Crystal  Symmetry  Case  Functional  V/N [Å³ per atom]  experiment
Sc2InGaN4  I4/mmm  -  DFT (PBE)  11.5  -
AlNbO4  P2_1/c  under 3 GPa  DFT (PBEsol)  9.3  -
Pt3CoSi4  P2_1/m  biaxially strained by +2% in the (010) plane  DFT (PBEsol)  14.2  -
Ti4FeS8  C2/m  under 5 GPa  DFT (r2SCAN)  16.1  Ti4FeS8 (C2/m) at ambient pressure: volume = 17.82 Å³/atom (diffraction)
Ag2P2Te3S3  Cm  -  DFT (PBE)  28.7  -
SnGeSi2O8  C2/m  -  PET-MAD-S 1.6 (machine-learned potential)  9.2  -
In8P7As  Cm  -  DFT (PBEsol)  25.9  -
Ga4Se3S  Cm  -  DFT (LDA)  22.9  -
VSiC2  P3m1  -  SevenNet-0 (machine-learned potential)  10.7  -
alpha-LiAlO2  R-3m  biaxially strained by +0.5% in the (0001) plane  WC  8.3  unstrained LiAlO2 (P41212): volume = 10.52 Å³/atom (diffraction)
LiNa2CuSe2  P-6m2  -  DFT (r2SCAN)  19.9  -
MnP-type NiSi  Pnma  at 15 GPa  PET-OMAD-S (machine-learned potential)  10.9  NiSi (Pnma) at ambient pressure: volume = 12.09 Å³/atom (diffraction)
Cu2MnSn  Cmcm  biaxially strained by -2.25% in the (100) plane  DFT (r2SCAN)  14.7  unstrained Cu2MnSn (Fm-3m): volume = 14.72 Å³/atom (diffraction)
In2GaSb3  P3m1  -  DFT (PBE)  34.4  -
ScInAlN3  P-3m1  P-3m1-type order, 33% pairs of dissimilar atoms  DFT (PBEsol)  10.7  -
chalcopyrite CdSiAs2  I-42d  -  DFT (r2SCAN)  24.0  -